Simulation summary

Calculations on VHf2NbC4 [Pmmm] with rSCAN yield a calculated band-gap energy of 0.00 eV.
With DFT-HSE06, we obtain for monoclinic Sc₂AsS [C2/m] a calculated band-gap energy of 0.00 eV.
Calculations on rhombohedral PtSnHfSe₆ [R3] (-1.2% equibiaxial strain in (0001)) with r2SCAN+D3(BJ) (remark: without LO-TO splitting) yield a top zone-centre optical mode of 235 1/cm.
Calculations on orthorhombic InPdTa [Cmcm] with MACE-MPA-0 (machine-learned potential) yield a G_VRH of 45.72 GPa, an E_Hill of 123.2 GPa, a ν (Hill average) of 0.348, an isotropic aggregate V_P of 3.953 km s⁻¹, an isotropic aggregate V_S of 1.910 km s⁻¹ and a Debye temperature from elastic wave velocities of 244.9 K.
Calculations on orthorhombic La₂O₃ [Pnma] with r2SCAN+D3(BJ)-ATM yield a volume of 15.7 A^3/atom. Experiment gives La2O3 (Ia-3) a volume of 18.62 Å³/atom (diffraction).
With DFT-HSE06, we obtain for monoclinic Ag₆AsPS₈ [Pm] (uniaxial strain ε = -0.8% along [100]) a calculated E_g^dir of 1.834 eV, a strain energy per atom of 0.258 meV/atom and a longitudinal stress in uniaxial tension (+) or compression (−) of -0.449 GPa.
With OFR2, we obtain for tetragonal Pb₂Cu₂Zr [I4/mmm] (fixed ZrCu₂Ge₂ cell) a mean density of states in a window of roughly ±0.2 eV centred on E_F of 0.346 states/eV per atom.
With optB86b-vdW, we obtain for rhombohedral Bi₂SSe₂ [R3̄m] an E_form of -0.45 eV atom⁻¹.
Calculations on monoclinic Ge₄S₂SeTe [Cm] (0.5 GPa) with MACE-MPA-0 (machine-learned potential) yield a lowest optical phonon frequency at Γ (imaginary shown as negative) of 58.33 1/cm.
Calculations on trigonal HgCdSeTe [P3m1] with DFT-r2SCAN yield a volume of 32.3 A^3/atom.
Calculations on B4 MgSe (uniaxial strain ε = -0.75% along [112̄0]) with DFT-r2SCAN yield a calculated E_g^dir of 3.384 eV. Experimentally, unstrained MgSe (zinc blende, F-43m) has a band gap of 4.05 eV (300 K).
Calculations on rhombohedral Zn₃Si₅ [R3̄m] with MACE-MPA-0 (machine-learned potential) yield a volume of 15.8 A^3/atom.